DFT results

* ordered Sn₀.₃Si₀.₂Ge₀.₅ (R3m, #160): revPBE+D3(BJ) (remark: doubtful: it includes the strain energy of another functional's geometry) enthalpy of formation 0.11 eV atom⁻¹
* LiCaAlP₂ (Pmmm, #47): PBEsol+D3 (remark: doubtful: it includes the strain energy of another functional's geometry) enthalpy of formation -0.26 eV atom⁻¹
* Au₂MnSn (Fm-3m, #225): DFT-PBEsol enthalpy of formation 0.00 eV atom⁻¹
* CuSiN2 (P-6m2): DFT (LDA) enthalpy of formation -0.02 eV atom⁻¹
* Ti₁₂In₂GaSn (P-6m2, #187): DFT (LDA) (remark: doubtful: it includes the strain energy of another functional's geometry) enthalpy of formation -0.26 eV atom⁻¹
* Al4SeS3 (P3m1): DFT (LDA) enthalpy of formation -0.88 eV atom⁻¹
* V₃ReS₄Se₄ (P-6m2, #187): r²SCAN+rVV10 (remark: doubtful: it includes the strain energy of another functional's geometry) enthalpy of formation -0.79 eV atom⁻¹
* Fe₃Co₂Pt₇ (P-4m2, #115): RPBE (remark: doubtful: it includes the strain energy of another functional's geometry) enthalpy of formation -0.19 eV atom⁻¹
* LuInGa₂O₆ (P-3m1, #164): SevenNet-l3i5 (machine-learned potential) enthalpy of formation -2.25 eV atom⁻¹
* Cu₂AlGaO₄ (P-3m1, #164): DFT-PBE enthalpy of formation -1.66 eV atom⁻¹
* SrZrS₂F₂ (P4mm, #99): DFT-PBEsol enthalpy of formation -2.58 eV atom⁻¹
* NbSiC2 (R3m): PET-OMat-S (machine-learned potential) enthalpy of formation 0.13 eV atom⁻¹
* Pt₂Pd₃Ge₂Sn₃ (P3m1, #156): MS2 (remark: doubtful: it includes the strain energy of another functional's geometry) enthalpy of formation -0.21 eV atom⁻¹
* Cs₂SnBr₃I₃ (R3m, #160): DFT-PBEsol enthalpy of formation -1.27 eV atom⁻¹
* ZrVSiN (R3m, #160): WC enthalpy of formation -1.03 eV atom⁻¹
* Ge₂Bi₂Te₅ (Cm, #8): AM05 (remark: doubtful: it includes the strain energy of another functional's geometry) enthalpy of formation -0.10 eV atom⁻¹; vs experiment: Ge2Bi2Te5 (P-3m1): formation enthalpy -210 kJ/mol (powder, 298 K, EMF of concentration cells)
* ordered PtS₀.₅Se₁.₅ (P3m1, #156): PBE+D3(BJ) enthalpy of formation -0.38 eV atom⁻¹
* ZrCoAuIn (P4mm, #99): PET-OMat-S (machine-learned potential) enthalpy of formation -0.27 eV atom⁻¹
* Ca₂MgPdCd (Imm2, #44): PET-OMat-S (machine-learned potential) enthalpy of formation -0.45 eV atom⁻¹
* SrPbSn₂O₆ (I-42m, #121): LAK (remark: doubtful: it includes the strain energy of another functional's geometry) enthalpy of formation -2.16 eV atom⁻¹
* SnBiSbSe₄ (R3m, #160): DFT-PBEsol enthalpy of formation -0.15 eV atom⁻¹
* In₃PAs₂ (I-4m2, #119): MACE-MPA-0 (machine-learned potential) enthalpy of formation -0.24 eV atom⁻¹
* Co₂NiRh₂CuAl₆ (Pmm2, #25): MACE-MPA-0 (machine-learned potential) enthalpy of formation -0.70 eV atom⁻¹
* LaLuO₃ (P3m1, #156): DFT-PBE enthalpy of formation -3.45 eV atom⁻¹